## Hf2Br6Cl (space group C2)
r²SCAN+rVV10 results
net magnetic moment: 0.0 μB/atom

## CrVO4-type FeO₄P
r²SCAN+U results
swelling on filling with Li: 9.1 %
mean voltage on filling with Li: 3.30 V
mean binding energy of Li in the voids: 3.30 eV per atom
Li atoms taken up per formula unit: 1
energy above rivals once filled with Li: -32 meV per atom

## NiS₄ (space group P2/m, #10)
HSE06+D3 results
largest atomic moment: 1.18 μB
magnetisation: 0.12 T

## Rh3Be5Si (space group Amm2)
r²SCAN results
net magnetic moment: 0.0 μB/atom

## Bi₃Br₂IrSn (space group Cm, #8)
GGA-PBE results
net magnetic moment: 0.0 μB/atom

## NbSb₂ (space group C2/m, #12)
r²SCAN results
net magnetic moment: 0.0 μB/atom

## CaMnTe₂ (space group P3m1, #156)
r²SCAN results
largest atomic moment: 4.34 μB
magnetisation: 0.00 T
lead of parallel spins over the best other order: -42.7 meV per magnetic atom

## NaMn2CrO6 (space group Cm)
r²SCAN+rVV10 results
shear modulus: 37 GPa
Young's modulus: 95 GPa

## LiNbF6 (space group C2221)
r²SCAN results
density: 2.80 g/cm³
cohesive energy: 5.01 eV/atom

## Mo₅Sm₆Te₂₈ (space group Cm, #8)
r²SCAN results
density: 6.93 g/cm³
energy above competing phases: 6 meV/atom
states at Fermi level: 0.12 per eV per atom

## F₆Hg₂OZn₂ (space group Fd-3m, #227)
r²SCAN results
volume: 13 Å³/atom
experimental value: volume 12.54 Å³/atom (diffraction)

## Al₂CaSe₄ (space group I-4, #82)
r²SCAN+rVV10 results
calculated band gap: 3.6 eV

## Mn₂NTi (space group P4/nmm, #129)
r²SCAN+rVV10 results
largest atomic moment: 3.23 μB
magnetisation: 0.06 T
size of the spin polarisation at Fermi level: 15 %

## CoO (space group Pm-3n, #223)
r²SCAN+U results
largest atomic moment: 2.48 μB
magnetisation: 0.00 T
lead of parallel spins over the best other order: -64 meV per magnetic atom
experimental value: CoO (NaCl type): ordered moment 3.8 μB (for Co, low temperature, type 2 structure, moment 11.5 deg from [001], neutron diffraction)

## Bi₂Ni₃S₂ (space group I2₁3, #199)
r²SCAN results
formation energy: -0.3 eV/atom

## Al₄AuCaZn₂ (space group P4/mmm, #123)
r²SCAN results
net magnetic moment: 0.0 μB/atom

## Fe₂Si (space group Cmcm, #63)
r²SCAN results
formation energy: -0.1 eV/atom
experimental value: Fe2Si (phase not stated): formation enthalpy -77.9 kJ/mol

## AsLaNNi (space group P4/nmm, #129)
r²SCAN results
volume: 18 Å³/atom

## Ba₂BiLaO₆ (space group R-3, #148)
r²SCANh results
calculated least direct gap: 3.78 eV
density: 7.05 g/cm³
energy above competing phases: -65 meV/atom
experimental value: Ba2BiLaO6 (monoclinic double perovskite, C2/m): optical gap 1.77 eV (powder, diffuse reflectance)

## F₆Hg₂Zn (space group R-3, #148)
HSE results
calculated least direct gap: 3.80 eV
density: 6.94 g/cm³
energy above competing phases: 80 meV/atom

## F₆PbTh (space group P321, #150)
r²SCAN+rVV10 results
volume: 14 Å³/atom

## GeSc (space group Pnma, #62)
GGA-PBE results
volume: 19 Å³/atom

## P₂Se₆TbTl (space group P2₁, #4)
HSE06+D3 results
volume: 25 Å³/atom

## FeN₆W₄ (space group P-3m1, #164)
r²SCAN results
remark: the magnetic order is undecided
net magnetic moment: 0.0 μB/atom

## LiS₂Sc (space group I4₁/amd, #141)
r²SCANh results
volume: 18 Å³/atom

## BiBrTe (space group P3m1, #156)
r²SCAN with spin-orbit coupling results
spin splitting at the valence edge in r2SCAN: 149 meV
Rashba coefficient of the valence edge in r2SCAN: 2.19 eV Å
share of the valence edge's spins on one axis in r2SCAN: 50 %
overall share of the valence edge's spins on one axis in r2SCAN: 50 %
spin splitting at the conduction edge in r2SCAN: 142 meV

## H₂InRb (space group I4/m, #87)
r²SCAN results
formation energy: -0.2 eV/atom

## LiSe₂U (space group R-3m, #166)
HSE results
volume: 25 Å³/atom

## Cl₅CoW (space group C222₁, #20)
r²SCAN+U+rVV10 results
net magnetic moment: 0.0 μB/atom

## tetragonal inverse Heusler GaMn₂Pt
GGA-PBE results
formation energy: -0.3 eV/atom

## α-Si₃Ta₅ (space group I4/mcm, #140)
r²SCAN results
volume: 16 Å³/atom
experimental value: volume 15.76 Å³/atom (diffraction)

## Li7Fe6O13 (space group R-3)
r²SCAN+U results
formation energy: -1.9 eV/atom